Compound	Space group	Case	Theory	Result	measured
Rb3DySc2O6	P63/mcm	-	HSE	ΔHf -2.75 eV per atom	-
orthorhombic Ir5Co2Mn	Amm2	-	r²SCAN	largest local moment 3.30 μB; saturation magnetization 0.00 T; abs(P(EF)) 0.00 %; energy of the lowest non-ferromagnetic order relative to the ferromagnetic state -60 meV per magnetic atom	-
cubic MnRu2Ge	Fm-3m	-	r²SCAN	largest local moment 3.37 μB; saturation magnetization 0.00 T; abs(P(EF)) 0.00 %; energy of the lowest non-ferromagnetic order relative to the ferromagnetic state -77 meV per magnetic atom	ordered moment = 3.8 μB (for Mn, neutron diffraction)
hexagonal Bi2Co3Mn3	P-6m2	-	r²SCAN	theoretical density 9.14 g cm⁻³; formation energy with respect to competing phases 323 meV/atom; energy of cohesion 3.37 eV per atom; DOS at EF 0.35 per eV per atom	-
orthorhombic ordered Mg0.2Zn0.8Se	Pmn2_1	-	r²SCAN	bulk modulus B0 63 GPa	-
D019 MoRh3	P63/mmc	-	r²SCAN	magnetic moment 0.00 Bohr magnetons per atom	-
(001)-oriented triclinic NbTlO3 surface	P1	-	r²SCAN	surface energy 0.66 J m⁻²	-
cubic BiBaCsTeO6	F-43m	-	r²SCAN	rigidity modulus 63 GPa; E 161 GPa	-
Mg2As2O7	P21/c	-	r²SCAN	theoretical density 3.96 g cm⁻³; energy of cohesion 4.69 eV per atom	Mg2As2O7 (thortveitite type, C2/m): density = 4.004 g/cm³ (X-ray density)
tetragonal ordered LiMg0.5Zn0.5Sb	P-4m2	-	r2SCAN+rVV10	theoretical density 4.26 g cm⁻³; formation energy with respect to competing phases 23 meV/atom; energy of cohesion 2.59 eV per atom	-
Fe5Lu3O12 garnet	-	-	r2SCAN+U	theoretical density 7.15 g cm⁻³; formation energy with respect to competing phases 10 meV/atom	density = 7.14 g/cm³ (garnet, X-ray density)
orthorhombic OsSbAs	Pmn2_1	-	r2SCAN+rVV10	rigidity modulus 114 GPa; E 278 GPa	-
(112)-oriented orthorhombic Be2Rh3Er surface	Imma	-	GGA-PBEsol	surface energy 2.17 J m⁻²	-
(010)-oriented monoclinic W4InMg2CuO16 surface	P2/c	slab: large	the study of adsorption in HSE06 (starting from r2SCAN's structures)	CO adsorption energy (HSE06) -0.76 eV	-
rhombohedral W3Te4	R-3	-	r2SCAN+rVV10	mean atomic volume 25.7 Å³ per atom	-
rhombohedral Cd2Ca6As2S5	R-3m	-	r²SCAN	calculated E_gap 1.17 eV	-
rhombohedral FeMg12O13	R-3	-	r2SCAN+U	ΔHf -2.92 eV per atom	-
orthorhombic MoGe2	Fddd	-	r²SCAN	ΔHf 0.01 eV per atom	-
trigonal In2Ta7C6	P-3m1	-	r²SCAN	energy of cohesion 7.66 eV per atom; DOS at EF 0.257 per eV per atom	-
rhombohedral Ga7Rb2Te	R-3m	-	r2SCAN+rVV10	theoretical density 4.62 g cm⁻³; formation energy with respect to competing phases 36 meV/atom; energy of cohesion 2.87 eV per atom; DOS at EF 0.15 per eV per atom	-
rock-salt SrO	Fm-3m	-	r²SCAN	rigidity modulus 60 GPa; E 148 GPa	shear modulus = 60.7 GPa (240 K, Hill average of single-crystal elastic constants), Young's modulus = 143 GPa (cubic, polycrystal, 293 K, isotropic average from single-crystal data)
BiGaTeO6	P312	(0001) surface	r²SCAN	surface energy 0.77 J m⁻²	-
LiZn2Al2AsS4	C2	P on S's site	the study of a defect (r2SCAN, along one configuration coordinate)	acceptor emission bandwidth at RT 0.40 eV; defect Huang-Rhys factor S 13.1	-
(010)-oriented orthorhombic Ni6Ge6P surface	Pmn2_1	spin polarization neglected	r²SCAN	work function 5.18 eV	-